First-principles data

CuNbO3 (C2/m), +0.8% biaxial strain in the (001) plane / PET-OMAD-S+D3(BJ) (machine-learned potential) / atomic volume: 13 A^3/atom; vs expt.: unstrained CuNbO3 (C2/m): volume 13.54 Å³/atom (diffraction)
Ti3Mo2Si3C8 (P3m1, #156) / DFT-r2SCAN (remark: without LO-TO splitting) / highest phonon wavenumber at q = 0 (without LO–TO splitting): 802 cm-1
Mg2CuSn (P4/mmm, #123) / PET-MAD-S 1.6 (machine-learned potential) / E_form: -0.1 eV atom⁻¹
InGaTe (P3m1, #156), +1% uniaxial strain along [0001] / HISS+SOC / D(E) averaged from about 0.2 eV below to about 0.2 eV above EF: 0.247 states/eV per atom / mean Fermi velocity ⟨vF⟩: 8.335 10⁵ m/s / strain energy per atom: 0.185 meV/atom / uniaxial normal stress (compression negative): 0.173 GPa
ordered Cd0.5Zn0.5Se0.5Te0.5 (I212121, #24), at 2 GPa / Stillinger-Weber (force field) / lowest ω_opt(Γ) (< 0 if imaginary): 91.94 cm-1
TiTaNi (Fmmm, #69) / DFT-PBEsol / bulk modulus: 192 GPa
ruthenium (Fm-3m, #225) / DFT-PBEsol / atomic volume: 13 A^3/atom; vs expt.: Ru (P63/mmc): volume 13.55 Å³/atom (diffraction)
beta-GaS (P63/mmc), +2.25% uniaxial strain along [0001], other dimensions held / rev-vdW-DF2 / theoretical E_gap: 1.6 eV; vs expt.: unstrained GaS (P63/mmc): band gap 2.5 eV
InAlPAs (P3m1) / DFT-r2SCAN (remark: without LO-TO splitting) / highest phonon wavenumber at q = 0 (without LO–TO splitting): 413 cm-1
K2ThSnSe2S2 (P2/m, #10) / rev-vdW-DF2 / ΔE_mix vs. P2/m K2ThSnSe4 and P2/m K2ThSnS4: 21.65 meV/atom
Cd3HgZn2Te6 (P3m1), at 1.5 GPa / DFT-PBEsol / atomic volume: 31 A^3/atom
ordered RbSbS0.5TeSe0.5 (P1, #1) / DFT-PBEsol / Debye temperature from elastic constants: 103.8 K
PbCd2SeS2 (Cm) / MS1 (remark: doubtful: the cell and its end members may not have kept one structure) / ΔE_mix vs. Imm2 PbCd2S3 and Imm2 PbCd2Se3: 0.746 meV/atom
niobium monoxide (Pm-3m, #221), -0.5% uniaxial strain along [111] / PET-MAD-S 1.6 (machine-learned potential) / strain energy per atom: 0.192 meV/atom / uniaxial normal stress (compression negative): -1.048 GPa
Mn2CoZn (P4mm, #99) / PBEsol+SOC / D(E) averaged from about 0.2 eV below to about 0.2 eV above EF: 1.087 states/eV per atom / maximum spin magnetic moment on a single atom: 3.284 μ_B / maximum absolute local orbital moment: 0.040 μ_B
Sr2PdPt (R3m, #160) / PET-MAD-S 1.6 (machine-learned potential) (remark: without LO-TO splitting) / highest phonon wavenumber at q = 0 (without LO–TO splitting): 177 cm-1
CsRbSn2O3 (C2, #5) / DFT-r2SCAN (remark: without LO-TO splitting) / highest phonon wavenumber at q = 0 (without LO–TO splitting): 670 cm-1
InAl2P2N (P3m1, #156) / DFT-PBEsol / elastic tensor component C44: 37.12 GPa / VRH Poisson's ratio: 0.299 / hardness (Vickers, empirical estimate): 6.747 GPa / longitudinal sound velocity vl (polycrystalline): 6.529 km/s / transverse sound velocity vt of the polycrystalline aggregate: 3.499 km/s / Debye temperature from elastic constants: 439.4 K
Pd2CuIn (P4/mmm, #123) / DFT-r2SCAN (remark: without LO-TO splitting) / highest phonon wavenumber at q = 0 (without LO–TO splitting): 205 cm-1
VGe (P213, #198), on the lattice of RuGe / LDA+SOC / D(E) averaged from about 0.2 eV below to about 0.2 eV above EF: 0.558 states/eV per atom
Ga3PAs2 (P3m1, #156) / DFT-r2SCAN / E_form: -0.5 eV atom⁻¹
LaCoZn (P-6m2, #187), on the lattice of LaIrZn / r2SCAN+SOC (remark: doubtful: the cells may be in different spin or electronic states, so their differences needn't come from the stated change) / D(E) averaged from about 0.2 eV below to about 0.2 eV above EF: 1.027 states/eV per atom
RbLiZrF6 (P312) / DFT-HSE06 / E_form: -3.6 eV atom⁻¹
Hf2Ta3Pt (R-3m, #166) / HSEsol / D(E) averaged from about 0.2 eV below to about 0.2 eV above EF: 0.560 states/eV per atom